{"formula": "BaZn2As2", "sg": "P-3m1, #164", "case": "(0001) biaxial strain, ε = +1%", "xc": "HSE06", "calculated minimum direct band gap [eV]": 0.722, "median ħω of optical transitions [eV]": 3.763}
{"formula": "Li2InBiBr6", "sg": "R-3, #148", "xc": "PBEsol", "calculated minimum direct band gap [eV]": 2.170}
{"formula": "demicheleite-(Cl) (bismuth thiochloride)", "sg": "Pnma, #62", "xc": "r2SCAN+D3(BJ)", "calculated minimum direct band gap [eV]": 2.258, "experimental value": "band gap = 1.9 eV (powder)"}
{"formula": "Ge4Zn2O4Br3Cl", "sg": "P1, #1", "xc": "GW (G0W0@HSE06)", "calculated minimum direct band gap [eV]": 3.983}
{"formula": "GaIn5As3Sb3", "sg": "Pmm2, #25", "case": "+3.6% strain along the [100] axis, no transverse cell relaxation", "xc": "r2SCAN0", "calculated minimum direct band gap [eV]": 0.889}
{"formula": "HgP2", "sg": "P63/mmc, #194", "xc": "HSE06+D3", "calculated minimum direct band gap [eV]": 0.522}
{"formula": "Zn3V2O8 (trizinc divanadate)", "sg": "R-3m, #166", "case": "(0001) biaxial strain, ε = +2%", "xc": "RS-DDH", "calculated minimum direct band gap [eV]": 5.356, "experimental value": "unstrained Zn3V2O8 (Cmce): band gap = 2.96 eV (powder, UV-vis absorption edge with integrating sphere)"}
{"formula": "CaAsP2", "sg": "P-1, #2", "xc": "HSE06", "calculated minimum direct band gap [eV]": 1.473, "polycrystalline shear modulus in the Voigt-Reuss-Hill approximation [GPa]": 31.47, "E_Hill [GPa]": 78.63, "polycrystalline Poisson's ratio ν (Hill average)": 0.249, "longitudinal sound velocity vl (polycrystalline) [km s⁻¹]": 5.252, "vt (polycrystal) [km s⁻¹]": 3.034}
{"formula": "Mg3ZnS4", "sg": "P-43m, #215", "xc": "HSE06", "calculated minimum direct band gap [eV]": 4.094, "hole effective mass mh* harmonically averaged over directions [m0]": 0.604}
{"formula": "BaMg2P2", "sg": "I4/mmm, #139", "xc": "HSE06", "calculated minimum direct band gap [eV]": 1.961, "hole effective mass mh* harmonically averaged over directions [m0]": 0.509}
{"formula": "Mg2Si", "sg": "Fm-3m", "case": "+1.6% uniaxial strain along [111]", "xc": "PBEsol+D3(BJ)", "remark": "doubtful: the gap is so narrow that the bands may be crossed or inverted", "calculated minimum direct band gap [eV]": 1.965, "experimental value": "unstrained Mg2Si (Fm-3m): smallest direct gap = 2.17 eV (roughly, at 77 K, by reflectivity)"}
{"formula": "MgS (magnesium monosulfide)", "sg": "P3m1, #156", "xc": "PBEsol", "calculated minimum direct band gap [eV]": 3.316}
{"formula": "SnH3BrClF", "sg": "Pnma, #62", "xc": "r2SCAN+rVV10", "calculated minimum direct band gap [eV]": 2.928}
{"formula": "Bi2YS4Cl", "sg": "C2/m, #12", "case": "cell parameters taken from Bi2InS4Cl", "xc": "PBEsol", "calculated minimum direct band gap [eV]": 1.879}
{"formula": "CsCl-type caesium bromide", "sg": "Pm-3m, #221", "case": "(110) biaxial strain, ε = -1.6%", "xc": "GW (G0W0@r2SCAN)", "calculated minimum direct band gap [eV]": 7.000, "experimental value": "unstrained CsBr (Pm-3m): band gap = 7.3 eV"}
{"formula": "MgSbSe3", "sg": "R-3, #148", "xc": "rev-vdW-DF2", "calculated minimum direct band gap [eV]": 0.958}